First-principles data

Formula, Symmetry, Case, Theory, Result, experiment
rutile palladium difluoride, -, -, DFT-HSE06, ΔE_f -1.39 eV per atom, "formation enthalpy -495 kJ/mol (at 298 K, by solution calorimetry)"
CaAu2In, P63/mmc, "wavelength: 633, thickness: 10", DFT-r2SCAN, "lowest principal plasma energy 4.32 eV; principal plasma energy ratio ħω_p,mid/ħω_p,max 1; reflectivity at 633 nm 74 %; quasi-static Q_LSPR (−ε_1/ε_2) at 633 nm 1.43; L* value 86; a* -4", -
ordered Mg0.2Zn0.8Ag, "P4/mmm, #123", -, DFT-r2SCAN, shear elastic modulus 32 GPa; tensile modulus 86 GPa, -
CuZr2Si4(131) surface, "Cmcm, #63", -, r2SCAN+rVV10, γ_surf 2.01 J/m^2, -
CuBaTeF, "P4/nmm, #129", -, r2SCAN+rVV10, magnetic moment per atom 0.00 Bohr magnetons per atom, -
AlCd2AgS4, "Pmn2_1, #31", -, r2SCAN+rVV10, magnetic moment per atom 0.00 Bohr magnetons per atom, -
thiospinel Rh2CuS4, -, -, DFT-r2SCAN, shear elastic modulus 37 GPa; tensile modulus 101 GPa, -
ScYSe3, "Cmcm, #63", -, "HSE06, on the structure from r2SCAN+rVV10, of the electrons alone, at long wavelengths", HSE06-calculated refractive-index anisotropy Δn 0.062; refractive index n (HSE06) 2.870, -